First-principles data

LaInO3 [P63/mmc], -3% uniaxial strain along [11-20]
functional: r2SCAN meta-GGA
mean atomic volume: 15.6 Å^3/atom
lab value: unstrained LaInO3 (Pnma): volume 13.97 Å³/atom (295 K, diffraction)

Ag2HgBr2I2 [No. 1], (010) in-plane biaxial strain of -0.75%
functional: GFN1-xTB (tight binding)
mean atomic volume: 35.1 Å^3/atom

InAsO4 [Cmcm]
functional: HSE06 hybrid DFT
mean atomic volume: 13.3 Å^3/atom

YPtAuAg [F222]
functional: DFT (PBEsol)
mean atomic volume: 18.1 Å^3/atom

silver beryllium arsenide (AgBeAs) [No. 194]
functional: r2SCAN+D4
mean atomic volume: 16.5 Å^3/atom

Mg2Pd2Sn intermetallic [No. 71]
functional: PET-OMat-S (machine-learned potential)
mean atomic volume: 19.2 Å^3/atom

rock salt InP, uniaxially strained by -1.5% along [111]
functional: PET-OMat-S (machine-learned potential)
mean atomic volume: 21.1 Å^3/atom
lab value: unstrained InP (F-43m): volume 25.41 Å³/atom (diffraction)

Ta3WCo2 intermetallic [No. 42]
functional: r2SCAN meta-GGA
mean atomic volume: 14.9 Å^3/atom

SiBr4 [No. 217]
functional: HSE06+D3
mean atomic volume: 44.2 Å^3/atom
lab value: SiBr4 (P21/c): volume 33.91 Å³/atom (147 K, diffraction)

Li2MgC2O6 [No. 166]
functional: MACE-MPA-0 (machine-learned potential)
mean atomic volume: 10.4 Å^3/atom

Zn2AsBr [No. 115]
functional: DFT (PBEsol)
mean atomic volume: 24.3 Å^3/atom

calcium tantalum oxide (CaTa2O6) [No. 12]
functional: DFT (PBEsol)
mean atomic volume: 13.7 Å^3/atom
lab value: CaTa2O6 (Pnma): volume 12.41 Å³/atom (diffraction)